Computed values

formula & symmetry & system & theory & remark & result & expt. \\
\hline
BaHgPb & No. 194 & - & PBEsol+D3(BJ) & doubtful: it includes the strain energy of another functional's geometry & formation energy -0.5 eV/atom & - \\
La2CoNiCu2Si4 & P4mm & +3% biaxial strain in the (110) plane & DFT (r2SCAN) & - & strain-induced change in total energy 17.07 meV atom⁻¹; avg. in-plane stress (+ = tension) 5.369 GPa & - \\
Ga$_{2}$Al$_{2}$As$_{3}$Sb & No. 160 & - & B3LYP & - & computed band gap E$_{g}$ 1.0 eV & - \\
Co$_{3}$CuNi$_{2}$ & No. 156 & at the lattice parameters of Co$_{3}$PtNi$_{2}$ & DFT (PBEsol) & - & DOS within ~0.2 eV of E$_{F}$ 1.096 states/eV per atom; spin polarisation near the Fermi level -69.39 %; highest spin moment of any atom 1.693 μB & - \\
Cu2HgSiS2TeSe & P1 & -1.5% biaxial strain in the (001) plane & optPBE-vdW & - & conduction-band effective mass 0.09 m_e & - \\
Mg$_{3}$CdBeSeTe$_{4}$ & No. 8 & - & DFT (r2SCAN) & - & average volume per atom 30 A^3/atom & - \\
NaYCo4O8 & F-43m & -3% biaxial strain in the (001) plane & DFT (r2SCAN) & doubtful & harmonic mean of the directional hole effective masses 7.242 m_e & - \\
Na$_{4}$TeO$_{5}$ & No. 79 & - & HISS & - & computed band gap E$_{g}$ 4.5 eV & - \\
Mn$_{3}$Co$_{3}$Ni$_{2}$ & No. 71 & - & DFT (LDA) & - & DOS within ~0.2 eV of E$_{F}$ 1.277 states/eV per atom; spin polarisation near the Fermi level 31.56 %; highest spin moment of any atom 2.441 μB & - \\
Ga$_{8}$PAs$_{4}$Sb$_{3}$ & No. 160 & - & hybrid DFT (HSE06) & - & computed lowest direct band-gap energy E$_{dir}$ 0.161 eV & - \\
Hf$_{2}$FeSi$_{2}$ & No. 12 & - & PET-OMat-S (machine-learned potential) & - & formation energy -0.8 eV/atom & - \\
BaAgGa$_{3}$ & No. 107 & - & DFT (PBEsol) & - & average volume per atom 22 A^3/atom & - \\
SiCl$_{3}$ & No. 148 & -2.4% (0001) biaxial strain, out-of-plane dimension fixed & HSE06+D3 & - & mean nearest-neighbour (NN) spacing 2.026 angstrom; minimum first-shell distance around Cl 2.026 angstrom; longest center-to-vertex distance in the Cl coordination polyhedron 2.026 angstrom & - \\
Rb$_{2}$AgTlF$_{6}$ & No. 12 & - & DFT (r2SCAN) & doubtful & harmonic mean of the directional hole effective masses 1.861 m_e & - \\
CsPrCdSe$_{3}$ & No. 63 & - & MACE-MPA-0 (machine-learned potential) & - & formation energy -1.4 eV/atom & - \\
La$_{2}$NiSb & No. 62 & - & DFT (r2SCAN) & - & average volume per atom 28 A^3/atom & - \\
ludlamite (H$_{8}$Fe$_{3}$P$_{2}$O$_{12}$) & - & - & TPSSh & - & computed band gap E$_{g}$ 2.6 eV & - \\
AlB2-type CrB$_{2}$ & - & - & AM05 & - & computed band gap E$_{g}$ 0.0 eV & band gap = 0 eV (a metal, no gap) \\
Hf$_{2}$N$_{2}$Se & No. 194 & +1.6% (0001) biaxial strain, out-of-plane dimension fixed & mBJ & - & harmonic mean of the directional hole effective masses 0.482 m_e & - \\
ScPtAgAl & F-43m & on the lattice of ScPtCuAl & hybrid DFT (HSE06) & - & elastic stiffness coefficient c$_{44}$ 72.05 GPa; Poisson's ratio (Voigt–Reuss–Hill average) 0.382; longitudinal sound speed in the polycrystalline material 5.033 km/s; S-wave velocity of the polycrystalline material 2.203 km/s; Debye temperature Θ$_{D}$ from the average sound velocity 297.0 K & - \\
HfZrSi2O8 & Cm & on the lattice of HfZrTi2O8 & DFT (r2SCAN) & - & conduction-band effective mass 1.88 m_e & - \\
Fe2N & P-31m & - & PET-OMat-S (machine-learned potential) & - & formation energy -0.1 eV/atom & Fe2N (phase not stated): formation enthalpy = -3.8 kJ/mol (298 K) \\
Rb$_{2}$TeO$_{4}$ & No. 139 & - & DFT (r2SCAN) & - & average volume per atom 16 A^3/atom & - \\
ordered Sn$_{0.5}$Ge$_{0.4}$Si$_{0.1}$ & No. 8 & - & SevenNet-0 (machine-learned potential) & - & formation energy 0.1 eV/atom & - \\
Ni$_{3}$GeSe$_{4}$ & No. 7 & - & vdW-DF2 & - & DOS within ~0.4 eV of E$_{F}$ 0.783 states/eV per atom & - \\
K$_{2}$HfTaO$_{6}$ & No. 123 & P4/mmm site ordering, fraction of unlike pairs = 33% & DFT (PBEsol) & - & average volume per atom 13 A^3/atom & - \\
Fe3NiS6 & R-3 & - & DFT (r2SCAN) & - & DOS within ~0.2 eV of E$_{F}$ 0.474 states/eV per atom; spin polarisation near the Fermi level -19.39 %; highest spin moment of any atom 1.545 μB & - \\
C$_{6}$H$_{9}$N$_{3}$S$_{2}$ & No. 4 & biaxially strained by -3% in the (001) plane & rVV10 & - & longest center-to-vertex distance in the C coordination polyhedron 1.686 angstrom; out-of-plane strain normal to (001) 0.166 % & - \\
TaCo$_{4}$Si$_{5}$ & No. 123 & at the lattice parameters of TaCo$_{4}$Al$_{5}$ & PET-OMat-S (machine-learned potential) & - & elastic stiffness coefficient c$_{44}$ 33.18 GPa; Poisson's ratio (Voigt–Reuss–Hill average) 0.418; longitudinal sound speed in the polycrystalline material 4.837 km/s; S-wave velocity of the polycrystalline material 1.812 km/s; Debye temperature Θ$_{D}$ from the average sound velocity 263.1 K & - \\
MnGaSn & No. 139 & FM spin arrangement & DFT (PBEsol) & - & average volume per atom 17 A^3/atom & - \\
Pb5SnS5Te & P3m1 & - & DFT (PBEsol) & - & DOS within ~0.4 eV of E$_{F}$ 0.090 states/eV per atom & - \\
1T-TaS$_{2}$ & No. 164 & ε_[11-20] = -2%, uniaxial & r2SCAN+D3(BJ) & - & average volume per atom 19 A^3/atom & unstrained TaS2 (Fmm2): volume = 35.06 Å³/atom (diffraction) \\